Within revPBE, the (0001) C40 NbSi2 surface (t_film = 8.8 Å) is found to have a calculated bandgap energy of 0.00 eV. Measurements on bulk NbSi2 (P6222) find a band gap of 0 eV (a metal, no gap). Within CHGNet 0.3.0+D3(BJ) (machine-learned potential), InGaSe2 (space group Pm, monoclinic) is found to have an atomic volume of 26.0 Å^3/atom. Within PBEsol, InAl4Sb5 (space group Cm, monoclinic) is found to have a crystal density of 4.552 g/cm3, an average nearest-neighbor distance of 2.678 Å and an average distance d_avg from Al to the 4 nearest atoms of 2.684 Å. Within PBEsol, the point defect V_Al^{0} (site 3 of 5) in WMoAl10 (space group P312, trigonal) (48-site supercell, all Δμ = 0 relative to the elemental phases) (remark: doubtful) is found to have a defect formation energy of 2.03 eV. Within PET-OMAD-S (machine-learned potential), the point defect V_Ga^{0} in GaAl2P3 (space group C222, orthorhombic) (24-site supercell, all Δμ = 0 relative to the elemental phases) is found to have a defect formation energy of 4.46 eV. Within r²SCAN, the (001) surface of MnP (space group Pnma) (5.8 Å film) (remark: doubtful) is found to have a work function Φ of 5.12 eV. Within PBE, vanadium replacing Ta in HfTa2C3 (space group C2/m, monoclinic) (1 out of 10) is found to have an electronic density of states near the Fermi level (within about 0.4 eV) of 0.306 states/eV per atom. Cs2Zn2B2As3PO16 (space group P1, triclinic) was studied in LDA, where its average distance d_avg from As to the 4 nearest atoms equals 1.702 Å. Within PBEsol, the point defect V_Ti^{0} (site 2 of 2) in CdMnTi2O6 (space group Pc, monoclinic) (40 atoms/cell) (remark: not the ground state) is found to have a calculated largest eigenvalue gap in the neighborhood of the Fermi level of 0.469 eV and a calculated E_gap (HOMO-LUMO) of 0.469 eV. The point defect Ag_Cu (site 1 of 2) in ε-Cu3Sn (space group Pmmn, orthorhombic) (x_Ag = 16.7%) was studied in PW91, where its electronic density of states near the Fermi level (within about 0.4 eV) equals 0.253 states/eV per atom. K2TeO3 (space group P-3) was studied in SCAN, where its hole effective mass (harmonic mean over directions) equals 2.172 m₀. MnFe2Co (space group P4mm, tetragonal) was studied in r²SCAN, where its electronic density of states near the Fermi level (within about 0.4 eV) equals 0.645 states/eV per atom, its near-EF spin polarization equals -48.31 % and its largest atomic spin magnetic moment equals 3.398 μB. RhAl3 (space group Pm-3m, cubic) was studied in WC, where its electronic density of states near the Fermi level (within about 0.4 eV) equals 0.308 states/eV per atom. Within EAM (force field), NiAl5 (space group P2/m, monoclinic) is found to have a min. optical phonon freq. at Γ (imag. as negative) of 86.77 cm-1. A neutral P-on-As antisite in Ga3AlP3As (space group R3m) (32-atom cell, from the pure elements) was studied in SCAN (remark: doubtful: it includes the strain energy of another functional's geometry), where its defect formation energy equals -0.25 eV. Within r²SCAN+D3(BJ), the point defect Cl_S (next to 3 Mo) in MoVS4 (space group P-6m2, hexagonal) (1 out of 16) is found to have an electronic density of states near the Fermi level (within about 0.4 eV) of 0.259 states/eV per atom, a near-EF spin polarization of -36.05 %, a total magnetic moment per cell of 3.114 μB and a largest atomic spin magnetic moment of 0.692 μB. Within rev-vdW-DF2, BiIn2SbTe6 (space group Cm, monoclinic) is found to have a calculated bandgap energy of 0.00 eV. Within r²SCAN+D4, the (110) surface of CdO (space group F-43m) (9.1 Å film) is found to have a conduction band minimum below the vacuum level of 5.05 eV. Within LDA, HfZr2TiSi3Ge (space group Pm, monoclinic) (remark: doubtful: it includes the strain energy of another functional's geometry) is found to have an energy relative to the composition-weighted average of HfTi3Si3Ge and HfZr3Si3Ge in their Pm forms of 18.47 meV/atom. the (100) CsCNS surface (space group Pnma, orthorhombic) (t_film = 4.0 Å) was studied in PBEsol, where its valence band maximum below the vacuum level equals 5.88 eV. Within PBEsol, KNaH2 (space group P4/mmm) is found to have an atomic volume of 18.3 Å^3/atom. W2MoReS8 (space group Pmm2, orthorhombic) was studied in PBE, where its calculated bandgap energy equals 0.00 eV. A neutral H interstitial in lonsdaleite (C) (space group P63/mmc) (72-atom cell) was studied in r²SCAN+rVV10, where its calculated largest eigenvalue gap in the neighborhood of the Fermi level equals 1.702 eV and its calculated E_gap (HOMO-LUMO) equals 1.702 eV. In the lab, undoped C (phase not stated) shows a band gap of 5.5 eV (indirect). Within MACE-MPA-0 (machine-learned potential), the point defect V_Cu^{0} (site 1 of 4) in TiCu6Al (space group Pmm2, orthorhombic) (32-site supercell, all Δμ = 0 relative to the elemental phases) is found to have a defect formation energy of 1.09 eV.